First-principles data

DFT (r2SCAN) gives Ti2Ta2AlC3 MAX phase a relative mass increase Δm/m0 for the first Al uptake step of 10.4 %.

r2SCAN+rVV10 with HSE06 band edges gives orthorhombic HfGeTe4(010) with a rock-salt sodium iodide (110) overlayer a valence-band offset (NaI minus HfGeTe4) of -1.58 eV and a conduction-band offset (NaI minus HfGeTe4) of 2.23 eV.

r2SCAN+rVV10 with HSE06 band edges gives Fd-3m TiW(100) [bcc (100)] on F-43m BAs(100), fit 2 (remark: this method failed a lab check: a barrier's change between two metals on one substrate) an electron barrier height of 1.23 eV and a hole barrier height of 0.520 eV.

r2SCAN+rVV10 with HSE06 band edges gives orthorhombic CsS(101) with a cubic strontium fluoride (110) overlayer a valence-band offset (SrF2 minus CsS) of -4.35 eV and a conduction-band offset (SrF2 minus CsS) of 2.01 eV.

r2SCAN+rVV10 predicts that spinel zinc thioaluminate (111) covered by hexagonal cadmium sulfide (10-10), coincidence cell 2 has an interface separation energy of 1.00 J m-2, a minimum interfacial distance of 2.17 Å and an interface dipole (ID) of 0.986 eV.

r2SCAN+rVV10 with HSE06 band edges gives cubic indium oxide (100) with a cubic calcium oxide (100) overlayer a valence-band offset (CaO minus In2O3) of 1.05 eV and a conduction-band offset (CaO minus In2O3) of 3.76 eV.

DFT (r2SCAN) gives tetragonal Hf9HgSn2 (P4_2/mmc) a magnetic moment per atom of 0.0 Bohr magnetons per atom.

r2SCAN+rVV10 predicts that Fm-3m Ag(111) on P63mc CdBr2(0001) [4H polytype], fit 2 (remark: this method failed a lab check: work of separation) has an interface separation energy of 0.365 J m-2.

r2SCAN+rVV10 predicts that cubic barium stannate (100) covered by α-Pt2Si(112) (remark: this method failed a lab check: work of separation) has an interface separation energy of 1.70 J m-2.

DFT (r2SCAN) gives B2 NiAl a volume of 12 Å³/atom. Measurements on NiAl (Pm-3m) find a volume of 11.96 Å³/atom (diffraction).

r2SCAN+rVV10 with HSE06 band edges predicts that Im-3m Fe(100) on Pm-3m KZnF3(100) (remark: this method failed a lab check: a barrier's change between two metals on one substrate) has an electron barrier height of 1.94 eV and a hole barrier height of 4.44 eV.

r2SCAN+rVV10 with HSE06 band edges predicts that Pnma Li3PO4(101) on F-43m GaN(111)A has a valence-band offset (Li3PO4 minus GaN) of -2.51 eV and a conduction-band offset (Li3PO4 minus GaN) of 2.45 eV.

r2SCAN+rVV10 with HSE06 band edges predicts that P-4m2 InGaSb2(001) [zincblende (100)] on Fm-3m MgSe(100) has a valence-band offset (InGaSb2 minus MgSe) of 1.93 eV and a conduction-band offset (InGaSb2 minus MgSe) of -0.496 eV.

r2SCAN+rVV10 predicts that Fm-3m NaCl(100) on P-3m1 CaMg2Sb2(0001) has an interface separation energy of 0.452 J m-2, a minimum interfacial distance of 2.58 Å and an interface dipole (ID) of -1.22 eV.

DFT (r2SCAN) gives wurtzite-derived CdGeN2 a modulus of rigidity (G) of 76 GPa and an elastic modulus (E) of 196 GPa.

r2SCAN+rVV10 predicts that trigonal tin disulfide (0001) covered by hexagonal boron nitride (0001) has an interface separation energy of 0.304 J m-2, a minimum interfacial distance of 3.33 Å and an interface dipole (ID) of -0.166 eV.